compound, space group, case, functional, remark, result, observed
WNb2S4Se2, P3m1, (0001)-plane biaxial strain: +4.5%, rev-vdW-DF2, -, electronic DOS in a window of about ±0.2 eV centered on the Fermi energy 0.729 states/eV per atom; total energy per atom referenced to zero strain 51.76 meV atom⁻¹; mean biaxial stress (tension positive) 8.575 GPa, -
NbMoWReSe8, Pmm2, "ε_biax = +1.5% in the (010) plane, all other strains zero", HSE06+D3(BJ), -, computed VBM–CBM gap 0.0 eV, -
pavonite (AgBi3S5), -, (100)-plane biaxial strain: +3%, DFT (r2SCAN), -, distance from sulfur to the furthest atom in its first coordination sphere 3.059 angstrom; out-of-plane strain ε⊥ for the (100) orientation -3.109 %, -
barium iron tantalum oxide (Ba3FeTa2O9), P-3m1, (0001)-plane biaxial strain: -1.5%, r²SCAN+rVV10, "doubtful: the run may have ended in a false, metastable or unconverged electronic or spin state", computed VBM–CBM gap 0.0 eV, -
rubidium potassium zinc phosphide (Rb2K2ZnP2), R-3m, "+3.6% strain along [1-100], no Poisson relaxation", DFT (r2SCAN), -, computed VBM–CBM gap 1.1 eV, -
C16H24Br4CuN2, C2, -, r²SCAN+D3(BJ), -, largest on-site spin moment 0.493 μB, -
CO, Pnma, -, BEEF-vdW, -, conduction-band effective mass 1.69 m_0, -
potassium silver hafnium telluride (KAg3HfTe4), P-43m, -, DFT (LDA), -, heat of formation -0.4 eV/atom, -
C7H7FO4, P-1, -, r²SCAN+D3(BJ), -, heat of formation -0.7 eV/atom, -
magnesium orthogermanate, Fd-3m, at p = 10 GPa, hybrid DFT (HSE06), -, a-axis length 8.106 angstrom; volumetric mass density 4.621 g/cm³; mean nearest-neighbour distance 1.834 angstrom; shortest bond length from O to its first coordination sphere 1.757 angstrom; distance from oxygen to the furthest atom in its first coordination sphere 1.757 angstrom; ΔV/V -4.888 %, "Mg2GeO4 (spinel, Fd-3m): a = 8.255 Å (high-pressure phase); Mg2GeO4 (spinel, Fd-3m) at ambient pressure: density 4.389 g/cm³ (single crystal, 298 K)"
Aurivillius-phase barium bismuth tantalate, I4/mmm, -, SevenNet-l3i5 (machine-learned potential), -, volume per atom 14 Å³/atom, volume 14.09 Å³/atom (diffraction)
ordered Mg0.5Zn0.5Pd, Fm-3m, -, DFT (LDA), -, electronic DOS in a window of about ±0.2 eV centered on the Fermi energy 0.406 states/eV per atom; mean carrier speed at the Fermi energy 7.325 10⁵ m/s, -